DFT results

With PET-OMAD-S (machine-learned potential), we obtain for B$_{2}$NP [R3m, rhombohedral] ((0001) in-plane biaxial strain of -0.75%) (remark: without LO-TO splitting) a highest zone-center phonon of 997 cm⁻¹.

With r²SCAN+D3(BJ), we obtain for 1T-PtS2 [P-3m1] (remark: without LO-TO splitting) a highest zone-center phonon of 345 cm⁻¹. In the lab, PtS2 (P-3m1) shows a highest zone-centre phonon of 343 cm⁻¹ (film, Raman).

Calculations on ordered Cd$_{0.5}$Zn$_{0.5}$Te [P3m1, trigonal] ((0001) in-plane biaxial strain of +1.5%) with LDA (remark: without LO-TO splitting) yield a highest zone-center phonon of 181 cm⁻¹.

Calculations on titanium monosilicide [Cmmm, orthorhombic] ((001) in-plane biaxial strain of +1.5%) with r²SCAN (remark: without LO-TO splitting) yield a highest zone-center phonon of 362 cm⁻¹.

With PBEsol, we obtain for La2ScAlO6 [R-3] (-0.8% biaxial strain in the (0001) plane) (remark: without LO-TO splitting) a highest zone-center phonon of 734 cm⁻¹.

Calculations on In$_{7}$P$_{6}$As [Imm2, orthorhombic] with PET-OMat-S (machine-learned potential) (remark: without LO-TO splitting) yield a highest zone-center phonon of 320 cm⁻¹.

Calculations on ordered Ga$_{0.8}$Al$_{0.2}$As [R3m, rhombohedral] with GFN1-xTB (tight binding) (remark: without LO-TO splitting) yield a highest zone-center phonon of 332 cm⁻¹.

With GFN1-xTB (tight binding), we obtain for NiAs-type AlP [P63/mmc] (+0.5% biaxial strain in the (0001) plane) (remark: without LO-TO splitting) a highest zone-center phonon of 273 cm⁻¹.